MgCd2S2Te in P3m1, at 1.5 GPa; PET-OMAD-S (machine-learned potential); volume: 26.3 Å³/atom
CdZnSn2As4 in I-4, at 4.5 GPa; hybrid DFT (HSE06); volume: 25.2 Å³/atom
Mo2W2Se7S in Cm, -1.5% uniaxial strain along [001]; vdW-DF2; volume: 22.8 Å³/atom
Mo2N in Pmmn; hybrid DFT (HSE06); volume: 11.7 Å³/atom; vs experimental value: Mo2N (I41/amd): volume 11.76 Å³/atom (diffraction)